crystal & symmetry & case & functional & remark & result & measured \\
\hline
Ga3AlN4 & P-43m & +1% uniaxial strain along [111], other dimensions held & PBE+SOC & - & computed band gap 2.13 eV & Al0.25Ga0.75N (alloy, amorphous): optical gap 4.1 eV (film, from transmission cutoff near 300 nm, UV-visible transmission) \\
orthorhombic Ge3Si5 & Amm2, orthorhombic & -2% biaxial strain parallel to (100) & SevenNet-0 (machine-learned potential) & - & lowest optical phonon at the zone centre (negative if imaginary) 96.64 cm⁻¹ & - \\
rhombohedral silver chromium diselenide & R3m, rhombohedral & -0.5% biaxial strain parallel to (0001) & CHGNet 0.3.0 (machine-learned potential) & - & lowest optical phonon at the zone centre (negative if imaginary) -27.44 cm⁻¹ & - \\
trigonal In4TeSeS2 & P3m1, trigonal & - & r2SCAN+D4 & - & computed band gap 0.66 eV & - \\
orthorhombic Nb3Ru6Co2Ni & Pmm2, orthorhombic & under 12 GPa & PBEsol & - & density of states within about 0.4 eV of the Fermi level 0.954 states/eV per atom & - \\
trigonal Ga5Al3P3As5 & P3m1, trigonal & - & PBE+D3(BJ) & doubtful: it includes the strain energy of another functional's geometry & formation energy -0.37 eV/atom & - \\
orthorhombic MnCoB2 & Pmn21, orthorhombic & uniaxially strained by +0.5% along [100] & LDA & - & density of states within about 0.2 eV of the Fermi level 0.469 states/eV per atom; spin polarisation near the Fermi level -52.27 %; largest spin moment on one atom 1.833 μB & - \\
spinel silicon nitride & - & under 6 GPa & PET-MAD-S 1.6 (machine-learned potential) & - & volume 8.1 Å³/atom & Si3N4 (P63/m) at ambient pressure: volume 10.39 Å³/atom (150 K, diffraction) \\
cubic LaFeTe3 & Pm-3m, cubic & - & r2SCAN+rVV10 & - & density of states within about 0.2 eV of the Fermi level 1.190 states/eV per atom; spin polarisation near the Fermi level -64.04 %; largest spin moment on one atom 2.995 μB & - \\
cubic Fe3Pd2BiAs & Fd-3m, cubic & - & PBE & - & formation energy 0.14 eV/atom & - \\
tetragonal Al4P3As & P-4m2, tetragonal & +1.5% biaxial strain parallel to (001) & PBE & - & computed smallest direct gap 1.423 eV & - \\
monoclinic W4SeS7 & Cm, monoclinic & - & PBE & - & computed smallest direct gap 1.474 eV & - \\